Simulation summary

With PBEsol, we obtain for In2SbCl (space group Pmn21) (+2% uniaxial strain along [010]) an atomic volume of 29.0 Å³/atom.
With WC, we obtain for NiCu (space group P-6m2) an E_form of 0.03 eV atom⁻¹.
Calculations on Al2Ga2N3As (space group Cm) with PET-OMAD-S (machine-learned potential) yield an atomic volume of 13.4 Å³/atom.
Calculations on HfWO5 (space group I4mm) with SevenNet-l3i5 (machine-learned potential) yield an atomic volume of 19.8 Å³/atom.
Calculations on rutile SnO2 (space group P42/mnm) (-1.5% uniaxial strain along [100]) with PW91 yield a lowest Γ-point phonon frequency excluding acoustic modes (imaginary reported as negative) of 109.1 1/cm.
Calculations on ordered Sn0.5Si0.25Ge0.25O2 (space group Immm) (+3% biaxial strain in the (001) plane, other dimensions held) with PBE0@PBE yield a calculated band gap E_g of 2.72 eV.
With PBEsol, we obtain for a sheet of GaTe a valence band maximum below the vacuum level of 5.34 eV.
With PBEsol, we obtain for AsGaN2 (space group P3m1) (remark: without LO-TO splitting) a top zone-centre optical mode of 737 1/cm.
With PBEsol, we obtain for Gd2O3 (space group P-4m2) a C44 of 28.14 GPa, a maximum local spin moment of 6.754 μB, an isotropic Poisson ratio (VRH) of 0.320, a longitudinal wave velocity of the polycrystalline aggregate of 4.782 km s⁻¹, a transverse sound velocity v_t of the polycrystalline aggregate of 2.462 km s⁻¹ and a Θ_D (elastic) of 326.4 K. In the lab, Gd2O3 (C2/m) shows a Debye temperature of 362 K (polycrystal, from elastic constants, sonic resonance). In the lab, Gd2O3 (cubic, Ia-3) shows a Poisson's ratio of 0.276 (293 K).
Calculations on Ba2FeNbO6 (space group P4/mmm) (-1.5% biaxial strain in the (001) plane) with PBEsol (remark: not the ground state) yield an out-of-plane strain ε_⊥ for the (001) orientation of 1.566 %.
With LDA, we obtain for HfO2 (hafnium oxide) (space group Fm-3m) (on the lattice of CeO2) an isotropic Poisson ratio (VRH) of 0.261. Experiment gives unstrained HfO2 (phase not stated) a Poisson's ratio of 0.2.
Calculations on InGa2AlP4 (space group Cm) (+3% shear strain between [010] and [001]) with PET-MAD-S 1.6+D3(BJ) (machine-learned potential) yield an E(ε) − E(0) of 2.634 meV atom⁻¹ and a shear component of the stress tensor of 1.310 GPa.
Calculations on Al2PSb (space group R3m) (at 4 GPa) with PBEsol yield a lowest Γ-point phonon frequency excluding acoustic modes (imaginary reported as negative) of 59.15 1/cm.
Calculations on ordered Cd0.5Zn0.5S0.5Se0.5 (space group P3m1) with PBEsol yield an atomic volume of 23.4 Å³/atom.
Calculations on InGaPSb (space group P3m1) (+0.8% biaxial strain in the (0001) plane) with PBE yield an out-of-plane strain ε_⊥ for the (0001) orientation of -0.369 %.
Calculations on hcp Ag (space group P63/mmc) (started as hcp) with EAM (force field) yield an isotropic shear modulus μ (Hill approximation) of 30.09 GPa, a Young's modulus (Voigt–Reuss–Hill average) of 82.38 GPa, a structural energy difference ΔE relative to the fcc phase of 0.94 meV atom⁻¹, an isotropic Poisson ratio (VRH) of 0.369, a longitudinal wave velocity of the polycrystalline aggregate of 3.733 km s⁻¹ and a transverse sound velocity v_t of the polycrystalline aggregate of 1.700 km s⁻¹. In experiments on Ag (Fm-3m), the Young's modulus is 79 GPa (polycrystal, 291 K, worked, static or longitudinal vibrations) and the transverse speed of sound is 1610 m/s (298 K). In experiments on Ag (fcc, Fm-3m), the shear modulus is 28 GPa and the Poisson's ratio is 0.37 (annealed). In experiments on Ag (phase not stated), the longitudinal speed of sound is 3.65 km/s (bulk (plate) velocity).